First-principles data

When ZrNiSi2 [Cmcm] is calculated with PBEsol, the density of states within about 0.2 eV of the Fermi level is 0.216 states/eV per atom.
We ran r2SCAN on the (101) surface of Rh2CoAl3 [P4/mmm] (11.1 Å film) (remark: doubtful) and found that its surface energy is 2.7 J/m².
When zinc monoselenide [R-3m] is calculated with HSE06+D3, the volume is 23 Å³ per atom. Experiment gives ZnSe (F-43m) a volume of 22.55 Å³/atom (diffraction).
We ran HSE06 on the neutral v(Sr) defect (site 1 of 2) in Sr3Ti2SnO9 [P-3m1] (calculated in a cell of 30 atoms) (remark: doubtful: the moment doesn't fit the electron count, so bands are partly filled on this k-mesh) and found that its theoretical widest gap near the Fermi level is 2.844 eV, its theoretical gap between filled and empty levels is 0.000 eV, its net spin moment of the cell is 1.5 μB and its largest spin moment on one atom is 0.425 μB.
When the (100) surface of monoclinic lutetium sesquioxide (4.5 Å thick film) is calculated with PBEsol, the ionization potential is 5.1 eV.
We ran HSE06 on the (11-20) surface of Rh3NiGa2 [P-3m1] (4.2 Å thick film) (remark: doubtful) and found that its density of states within about 0.2 eV of the Fermi level is 0.315 states/eV per atom.
We ran HSE06 on the (100) surface of ScNi2Ge2 [I4/mmm] (3.9 Å thick film) (remark: doubtful: it includes the strain energy of another functional's geometry) and found that its surface energy is 1.4 J/m².
When Co6BGe2 [P-62m] is calculated with PBEsol, the net moment is 0.6 μB per atom.
When I substituting for Cl in Fr2SiCl6 [Fm-3m] (1 in 24) is calculated with PBEsol, the theoretical widest gap near the Fermi level is 2.641 eV and the theoretical gap between filled and empty levels is 2.641 eV.
We ran mBEEF on a neutral V vacancy (site 4 of 4) in V8GaC4 [P-1] (26-atom cell, from the pure elements) (remark: doubtful: it includes the strain energy of another functional's geometry) and found that its defect formation energy is 3.9 eV.
We ran r2SCAN on WN [Cmcm] and found that its lattice constant a is 2.839 Å, its lattice constant b is 4.916 Å, its lattice constant c is 11.59 Å, its density is 16.25 g/cm³, its mean distance to the nearest neighbour is 2.164 Å and its mean distance from W to its 6 nearest neighbours is 2.188 Å. When WN (hexagonal, P-6m2) is measured, the density is 15940 kg/m³.
We ran r2SCAN on BaBi2B2O7 [R32] and found that its volume is 15 Å³ per atom.
When the Co(Ni) defect in Fe7Ni [P4/mmm] (substituted fraction x = 1/4) is calculated with PBEsol (remark: doubtful), the substitution energy is 0.1 eV.
When the Re(Ag) defect in L1₂-ordered Pt3Ag (substituted fraction x = 1/8) is calculated with AM05 (remark: doubtful: it includes the strain energy of another functional's geometry), the substitution energy is -0.7 eV.
We ran revTPSS on O substituting for N (next to 4 B) in AlBN2 [C222] (under +3% of biaxial strain in the (110) plane ({100} on the underlying cubic axes), 1 in 16) (remark: doubtful) and found that its net spin moment of the cell is 0.098 μB and its largest spin moment on one atom is 0.002 μB.
We ran HSEsol on Bi substituting for Ti in TiMnTe4 [P-3m1] (1 in 4) and found that its net spin moment of the cell is 12.35 μB and its largest spin moment on one atom is 4.056 μB.